{"compound": "ZrO2", "space_group": "Pbca", "observed": "ZrO2 (monoclinic, P21/c): smallest direct gap = 5.3 eV (electron energy loss spectroscopy); ZrO2 (phase not stated): band gap = 5.8 eV", "method": "hybrid DFT (HSE06)", "theoretical minimum direct band gap [eV]": 5.44, "theoretical Eg^SOC [eV]": 5.44}
{"compound": "BaLaCoNbO₆", "space_group": "P1", "method": "hybrid DFT (HSE06)", "theoretical minimum direct band gap [eV]": 3.81}
{"compound": "CsRb₂F₃ (cesium rubidium fluoride)", "space_group": "Immm", "method": "hybrid DFT (HSE06)", "theoretical minimum direct band gap [eV]": 7.31, "theoretical Eg^SOC [eV]": 7.29}
{"compound": "Al₂(CN₂)₃", "space_group": "R3̄c", "method": "GW (G₀W₀@r2SCAN)", "theoretical minimum direct band gap [eV]": 5.58, "quasiparticle weight at the valence band maximum": 0.80, "QP weight at the CBM": 0.83}
{"compound": "FrRa2Co2F9", "space_group": "R3m", "method": "hybrid DFT (HSE06)", "theoretical minimum direct band gap [eV]": 5.21, "theoretical Eg^SOC [eV]": 5.15}
{"compound": "SrCuF₄ (strontium copper fluoride)", "space_group": "I4₁/a", "method": "hybrid DFT (HSE06)", "theoretical minimum direct band gap [eV]": 5.36}
{"compound": "Cu₂Te₂O₅Cl₂", "space_group": "P4̄", "method": "DFT (r2SCAN)", "theoretical minimum direct band gap [eV]": 1.54, "theoretical Eg^SOC [eV]": 1.51}
{"compound": "Cu₃Al₂(SeO₃)₆", "space_group": "P2₁/c", "method": "r2SCAN+U", "theoretical minimum direct band gap [eV]": 1.67}
{"compound": "Tl3Pm2TbTe6", "space_group": "C2/m", "method": "r2SCAN+rVV10", "remark": "4f levels left out", "theoretical minimum direct band gap [eV]": 1.49, "theoretical Eg^SOC [eV]": 0.59, "theoretical direct band gap with SOC [eV]": 1.29}
{"compound": "CrSbBr₆", "space_group": "C2", "method": "hybrid DFT (HSE06)", "theoretical minimum direct band gap [eV]": 2.33, "theoretical Eg^SOC [eV]": 2.20}
{"compound": "type-II clathrate Ge", "method": "GW (G₀W₀@r2SCAN)", "theoretical minimum direct band gap [eV]": 1.40, "quasiparticle weight at the valence band maximum": 0.77, "QP weight at the CBM": 0.78, "theoretical Eg^SOC [eV]": 1.40, "theoretical direct band gap with SOC [eV]": 1.40}
{"compound": "Cu₂MoBr₆ (copper molybdenum bromide)", "space_group": "C2/m", "method": "hybrid DFT (HSE06)", "theoretical minimum direct band gap [eV]": 0.19}
{"compound": "Cd₂SnSiAs₄", "space_group": "I4̄", "method": "hybrid DFT (HSE06)", "theoretical minimum direct band gap [eV]": 0.92, "theoretical Eg^SOC [eV]": 0.83, "theoretical direct band gap with SOC [eV]": 0.83}
{"compound": "YTaPd2Sn2", "space_group": "Pmn21", "method": "hybrid DFT (HSE06)", "theoretical minimum direct band gap [eV]": 0.64, "theoretical Eg^SOC [eV]": 0.48, "theoretical direct band gap with SOC [eV]": 0.65}
{"compound": "LiYO2", "space_group": "Pnma", "method": "hybrid DFT (HSE06)", "theoretical minimum direct band gap [eV]": 6.38, "theoretical Eg^SOC [eV]": 6.35}
{"compound": "Co₅(HPO₄)₂(PO₄)₂·4H₂O", "space_group": "C2/c", "method": "hybrid DFT (HSE06)", "theoretical minimum direct band gap [eV]": 4.85}
{"compound": "SrCuVTe3", "space_group": "P21/m", "method": "hybrid DFT (HSE06)", "theoretical minimum direct band gap [eV]": 0.59}
{"compound": "KPtUS₃ (potassium platinum uranium sulfide)", "space_group": "Cmcm", "method": "hybrid DFT (HSE06)", "theoretical minimum direct band gap [eV]": 0.66}
{"compound": "Ba₃PtO₄ (barium platinum oxide)", "space_group": "I4/mmm", "method": "hybrid DFT (HSE06)", "theoretical minimum direct band gap [eV]": 3.07, "theoretical Eg^SOC [eV]": 2.89, "theoretical direct band gap with SOC [eV]": 2.89}
{"compound": "Ba₃P₂O₂S₆", "space_group": "P3̄m1", "method": "r2SCAN+rVV10", "theoretical minimum direct band gap [eV]": 2.36}
{"compound": "C₂₆H₂₂CuN₈O₁₂", "space_group": "P1̄", "method": "hybrid DFT (HSE06)", "theoretical minimum direct band gap [eV]": 4.13}
{"compound": "CaYCuS₃ (calcium yttrium copper sulfide)", "space_group": "Pnma", "method": "hybrid DFT (HSE06)", "theoretical minimum direct band gap [eV]": 1.94, "theoretical Eg^SOC [eV]": 1.93}
{"compound": "C₁₄H₁₂Cl₂N₂O₂Os", "space_group": "C2/c", "method": "hybrid DFT (HSE06)", "theoretical minimum direct band gap [eV]": 3.22, "theoretical Eg^SOC [eV]": 3.08, "theoretical direct band gap with SOC [eV]": 3.09}
{"compound": "YbMg₂Sb₂ (ytterbium magnesium antimonide)", "space_group": "P3̄m1", "method": "hybrid DFT (HSE06)", "theoretical minimum direct band gap [eV]": 1.78, "theoretical Eg^SOC [eV]": 0.65, "theoretical direct band gap with SOC [eV]": 1.19}